Computed values

We ran DFT-HSE06 on chalcopyrite cadmium germanium diarsenide in I-42d and found that its a-axis length is 6.017 angstrom and its c-axis length is 11.233 angstrom. In the lab, CdGeAs2 (I-42d) shows a = 5.94 Å (chalcopyrite). When spinel-type dipotassium tetracyanozincate is calculated with revPBE+D3, the a-axis length is 12.678 angstrom. Experiment gives K2Zn(CN)4 (Fd-3m) a = 12.54 Å (spinel). When Ga3Nb5 in I4/mcm is calculated with DFT-r2SCAN, the a-axis length is 10.319 angstrom and the c-axis length is 5.053 angstrom. In experiments on Ga3Nb5 (I4/mcm), a = 10.32, c = 5.06 Å (W5Si3 type). When Cu2Cs3I5 in Pnma is calculated with vdW-DF2, the a-axis length is 10.551 angstrom, the b lattice parameter is 12.029 angstrom and the c-axis length is 14.670 angstrom. In the lab, it shows a = 10.174, b = 11.653, c = 14.362 Å (diffraction, on the paper's own axes). We ran DFT-PBE on GdCd4O(BO3)3 in Cm and found that its a-axis length is 8.025 angstrom, its b lattice parameter is 15.928 angstrom, its c-axis length is 3.565 angstrom and its unit-cell angle β is 100.33 °. When haydeeite (Cu3MgO6H6Cl2) is calculated with B3LYP, the a-axis length is 6.339 angstrom and the c-axis length is 5.912 angstrom. Experimentally, it has a = 6.273, c = 5.747 Å (293 K, diffraction). We ran r2SCAN+rVV10 on cubic trisilver phosphate and found that its a-axis length is 5.984 angstrom. Measurements on it find a = 6.004 Å (diffraction structure determination). We ran SCAN on hexagonal lanthanum oxysulphide in P-3m1 and found that its a-axis length is 4.047 angstrom and its c-axis length is 6.951 angstrom. When it is measured, a = 4.04, c = 6.89 Å (Ce2O2S type). We ran DFT-PBEsol on MnGeAs2 (manganese germanium diarsenide) in I-42d and found that its a-axis length is 5.734 angstrom. When InPS4 in I-4 is calculated with vdW-DF-cx, the a-axis length is 5.623 angstrom and the c-axis length is 9.020 angstrom. When it is measured, a = 5.59 Å (tetragonal). When Na2Ti6O13 in C2/m is calculated with rVV10, the a-axis length is 15.199 angstrom, the b lattice parameter is 3.756 angstrom, the c-axis length is 9.314 angstrom and the unit-cell angle β is 98.68 °. We ran MS2 on OsSe2 in Pa-3 and found that its a-axis length is 5.935 angstrom. When OsSe2 (Pa-3) is measured, a = 5.94 Å (C2 (pyrite type), diffraction). When sillenite Bi12GeO20 is calculated with PBE0, the a-axis length is 10.209 angstrom. Experimentally, it has a = 10.146 Å (body-centred cubic). When Ba3NiSb2O9 in P63mc is calculated with revPBE+D3, the a-axis length is 5.821 angstrom and the c-axis length is 14.418 angstrom. Experimentally, it has a = 5.837, c = 14.392 Å (diffraction). We ran SCAN on BaMnF4 (barium manganese tetrafluoride) in Cmc21 and found that its a-axis length is 4.232 angstrom, its b lattice parameter is 14.961 angstrom and its c-axis length is 5.935 angstrom. Measurements on it find a = 4.237, b = 15.17, c = 6.021 Å (296 K, diffraction, on the paper's own axes). When SbAs in R3m is calculated with vdW-DF3-opt2, the a-axis length is 4.086 angstrom and the c-axis length is 10.865 angstrom. In the lab, it shows a = 4.066, c = 10.889 Å (single crystal, 295 K, single-crystal X-ray diffraction).